Calculations on InAlSb2 (space group I-42d, tetragonal) (temperature: 300, bands: hse06, carriers: holes, doping: 19) with AMSET without the carriers' screening of phonons (r2SCAN's bands fitted to HSE06's, with spin-orbit coupling) yield a 1/τ_POP (holes, pure crystal, 300 K) of 13.3 per ps and an AMSET-predicted Seebeck coefficient α at n_h = 10¹⁹ cm⁻³ and T = 300 K of 236 μV/K.

With DFT (r2SCAN), we obtain for the (100) surface plane of ZnAl2O4 spinel a valence band maximum below the vacuum level of 6.1 eV.

With r2SCAN+U, we obtain for AlMo(BO3)2 (space group R-3, rhombohedral) a site magnetic moment (max.) of 1.86 μB, a saturation magnetisation μ_0M_s of 0.00 T and a ferromagnetic stabilization energy relative to the lowest competing magnetic order of -7 meV per magnetic atom.

Calculations on AgI (space group F-43m) with DFT (r2SCAN) yield a cell volume per atom of 36 A^3/atom. When it is measured, the volume is 34.31 Å³/atom (diffraction).

With r2SCAN+rVV10, we obtain for Mg2Ga2SeS4 (space group P-3m1) a modulus of rigidity (G) of 27 GPa and a Young's modulus of 67 GPa.

With DFT (r2SCAN), we obtain for Cs2YBi (space group Cmcm, orthorhombic) a mass density of 3.73 g/cm³, an energy above the lowest-energy combination of other phases of 125 meV per atom, an energy of cohesion of 2.39 eV per atom and a density of states at the Fermi energy of 0.90 per eV per atom.

Calculations on the (10-10) surface plane of CoAl5Te3O18 (space group P321, trigonal) (spin-unpolarized) with DFT (r2SCAN) yield a surface formation energy of 1.7 J/m².

With DFT (r2SCAN), we obtain for MgIr2S4 (space group Fd-3m, cubic) a r2SCAN high-frequency relative permittivity of 9.14.

With r2SCAN, from the optical spectrum, we obtain for Ti10O13N3 (space group Cmcm, orthorhombic) an intraband plasma frequency of 1.82 eV.

With DFT (r2SCAN), we obtain for Ni2CuAl (space group I4/mmm, tetragonal) a mass density of 7.69 g/cm³, an energy above the lowest-energy combination of other phases of 7 meV per atom, an energy of cohesion of 4.57 eV per atom and a density of states at the Fermi energy of 0.30 per eV per atom.

Calculations on the (10-17) surface plane of Sr4Ta3VO12 (space group R-3, rhombohedral) with DFT (r2SCAN) yield a surface formation energy of 1.2 J/m².

Calculations on NiGe2SiO7 (space group P1, triclinic) (double counting: following, kelvin: 600) with r2SCAN+DMFT at 600 K yield a magnetic-ion share of the DMFT DOS at the gap edge where that share is smaller (0 if gapless or if a wide band sets the gap) of 0.00 %.

Calculations on HfZr2Pd3Pt6 (space group P4/mmm) (spin-orbit: if heavy) with the Boltzmann equation for a metal (r2SCAN, scaled by Ziman's formula, with PBEsol's spin-orbit correction) yield a r2SCAN Ziman electron-phonon resistivity at 77 K, SOC-corrected where applicable of 2.63 uOhm cm.

With DFT (r2SCAN), we obtain for NiTeS (space group Pnma, orthorhombic) (remark: the magnetic order is undecided) a site magnetic moment (max.) of 0.28 μB, a saturation magnetisation μ_0M_s of 0.00 T, an absolute value of the spin polarization at E_F of 0.00 % and a ferromagnetic stabilization energy relative to the lowest competing magnetic order of -2 meV per magnetic atom.

With DFT-PBEsol, we obtain for Ti3CN (space group R3m, rhombohedral) (remark: the magnetic order is undecided) a site magnetic moment (max.) of 0.09 μB, a saturation magnetisation μ_0M_s of 0.08 T, an absolute value of the spin polarization at E_F of 10 % and a ferromagnetic stabilization energy relative to the lowest competing magnetic order of 2 meV per magnetic atom.

Calculations on NO2F (space group P-1, triclinic) with r2SCAN+rVV10 yield a formation energy per atom of -0.5 eV per atom.

With DFT (r2SCAN), we obtain for SrC3F (space group P-3m1) a bulk modulus B_0 of 125 GPa.

With DFT-PBEsol, we obtain for Li2MoO4 (space group Fd-3m, cubic) a net spin moment of 0.0 Bohr magnetons per atom.

Calculations on the (0001) surface of SnPTe3 (space group R-3) with r2SCAN+rVV10 yield a valence band maximum below the vacuum level of 4.9 eV.

With DFT (r2SCAN), we obtain for the (10-11) surface of ReI3 (space group R-3m) a surface formation energy of 0.0 J/m².

With hybrid DFT (HSE06), we obtain for BaGa2O4 (space group P63, hexagonal) a calculated bandgap energy of 4.8 eV.

With DFT (r2SCAN), we obtain for Ga3Rh5O12 (space group R3, rhombohedral) a formation energy per atom of -1.3 eV per atom.

With r2SCAN+rVV10, we obtain for Mg3Sn6As8 (space group P4332, cubic) a mass density of 4.92 g/cm³, an energy above the lowest-energy combination of other phases of 79 meV per atom and an energy of cohesion of 3.21 eV per atom.

With Boltzmann equation in r2SCAN, with Si's mass set to 72.6, we obtain for Re2SiO6 (space group P-31m, trigonal) (temperature: 300, mass of: Si, mass: 72.6) an orientation-averaged phonon thermal conductivity at 300 K from the Boltzmann transport equation using r²SCAN and a modified mass for one element of 49.35 W m-1 K-1, a maximum directional κ_L at 300 K from the r2SCAN phonon Boltzmann transport equation with one element's mass modified of 51.88 W m-1 K-1, a κ_lat along the lowest-conductivity axis (T = 300 K, BTE, r²SCAN, mass of one atomic species changed) of 44.27 W m-1 K-1, a r2SCAN-BTE phonon thermal conductivity anisotropy factor (highest/lowest direction) at 300 K after changing the atomic mass of one element of 1.17, a direction-averaged κ_L at 300 K without isotope scattering (r2SCAN phonon BTE, modified atomic mass for one element) of 50.04 W m-1 K-1 and an average phonon linewidth-to-frequency ratio at 300 K from the r2SCAN Boltzmann transport equation with the mass of one element modified of 0.40 %.